We ran HSE06 on Ga2GeO5 (space group Pnnm) and found that its HSE06 minimum same-k energy spacing from the lowest conduction band to the next near the conduction band minimum (up to 5 eV) is 2.75 eV.
When BaCa2(AsO4)2 (space group R-3) is calculated with r2SCAN+rVV10, the calculated band-gap energy is 4.87 eV.
We ran HSE06 on Ba3La4O9 (space group Cc) and found that its net magnetic moment μ is 0.00 Bohr magnetons per atom.
When IrCu3 (space group Pm-3m) is calculated with r²SCAN, the enthalpy of formation is 0.11 eV atom⁻¹.
When Ge2TeSe (space group R-3m) is calculated with HSE06, the net magnetic moment μ is 0.00 Bohr magnetons per atom.
Measurements on Pd13Te3 (Fd-3m) find a volume of 15.88 Å³/atom (diffraction). When Pd13Te3 (space group Fd-3m) is calculated with r²SCAN, the mean atomic volume is 16.3 Å³ per atom.
When CdSc2S4 (space group Fd-3m) is calculated with r2SCANh, the enthalpy of formation is -1.87 eV atom⁻¹.
We ran r2SCAN+rVV10 on YMgZn17 (space group R3m) and found that its net magnetic moment μ is 0.00 Bohr magnetons per atom.
When foordite (SnNb2O6) is calculated with the study of doping limits (r2SCAN, against HSE06's band edges), the CBM energy minus n-type Fermi-level pinning energy is 0.35 eV.
In the lab, ThB6 (Pm-3m) shows a work function of 2.92 eV (Richardson plot, thermionic emission). When a (110)-oriented ThB6 surface (space group Pm-3m) is calculated with r²SCAN, the electron work function is 3.15 eV.
We ran r²SCAN on a (01-2)-oriented Hf7TiO16 surface (space group P-1) and found that its specific surface energy is 1.46 J/m2.
We ran r²SCAN on Zr2Cu2Si3 (space group Cmcm) and found that its net magnetic moment μ is 0.00 Bohr magnetons per atom.
When Ag7Mg(P2O7)4 (space group C2) is calculated with r²SCAN, the shear elastic modulus is 33 GPa and the modulus of elasticity is 88 GPa.
When AgUF6 (space group P4_2/mcm) is calculated with r²SCAN, the bulk modulus is 39 GPa.
We ran PBEsol on Y2Ni2In (space group Cmmm) and found that its shear elastic modulus is 40 GPa and its modulus of elasticity is 104 GPa.
When a (0001)-oriented In2S3 surface (space group R-3c) is calculated with r2SCAN+rVV10, the ionization energy is 6.96 eV.
We ran r²SCAN on LiMgIrAl (space group F-43m) and found that its shear elastic modulus is 56 GPa and its modulus of elasticity is 145 GPa.
We ran HSE06 on Bi2(SeO4)(TeO3)2 (space group C2/c) and found that its calculated band-gap energy is 4.85 eV.
When MnP-type NiSi (space group Pnma) is calculated with PBEsol, the net magnetic moment μ is 0.00 Bohr magnetons per atom.
When Cu2CdSiSe3S (space group Cm) is calculated with derived from HSE06, and from the study of doping limits (r2SCAN, against HSE06's band edges), the doping-limit window width is 0.79 eV.
When a (311)-oriented Ca3Ga2Ge4O14 surface (space group C2) is calculated with r²SCAN, the specific surface energy is 1.08 J/m2.
We ran r²SCAN on La4Pt3 (space group R-3c) and found that its bulk modulus is 61 GPa.
When Ba3Al3N5 (space group P-1) is calculated with r2SCAN+rVV10, the calculated band-gap energy is 2.07 eV.
When EuPd3B (space group Pm-3m) is calculated with r²SCAN, the elongation of the Wulff shape is 1, the flatness of the Wulff construction is 1, the ⟨γ⟩_Wulff is 0.988 J/m2 and the 5 nm particle formation energy is -0.383 eV atom⁻¹.
When pyrochlore Lu2Sn2O7 is calculated with HSEsol, the mean atomic volume is 12.1 Å³ per atom.
We ran HSE06 on NaNdFeWO6 (space group P2_1) (remark: 4f moments left out) and found that its maximum local magnetic moment is 3.44 Bohr magnetons, its net magnetization is 0.00 T and its FM stabilisation energy against the most favourable competing order is -4 meV per magnetic atom.
We ran r2SCAN+rVV10 on the (10-1) surface of SrPt2As2 (space group P21/c) and found that its electron work function is 4.16 eV.
We ran r2SCAN+rVV10 on a (100)-oriented TiTaN2 surface (space group P4/mmm) and found that its specific surface energy is 2.33 J/m2.
Experimentally, Ti2CS (P63/mmc) has a volume of 12.49 Å³/atom (diffraction). We ran r²SCAN on Ti2CS MAX phase and found that its mean atomic volume is 12.5 Å³ per atom.
We ran the study of a defect in DD-RSH-CAM (with r2SCAN's lattice and size correction) on antisite Ba on the Zr sublattice in K2NiF4-type Ba2ZrO4 and found that its donor level below the CBM (DD-RSH-CAM) is 3.74 eV, its defect acceptor ionization energy EA − EV from DD-RSH-CAM is 2.61 eV and its min(ET − EV, EC − ET) for the deepest defect level in DD-RSH-CAM is 2.64 eV.
When interstitial Br in Sr3W2O9 (space group C2/c) is calculated with r²SCAN (remark: for that concentration alone, with the framework broken), the interstitial bromine binding energy is -4.03 eV.
When FeV2O6 (space group P-1) is calculated with r2SCAN+U, the mean atomic volume is 11.2 Å³ per atom.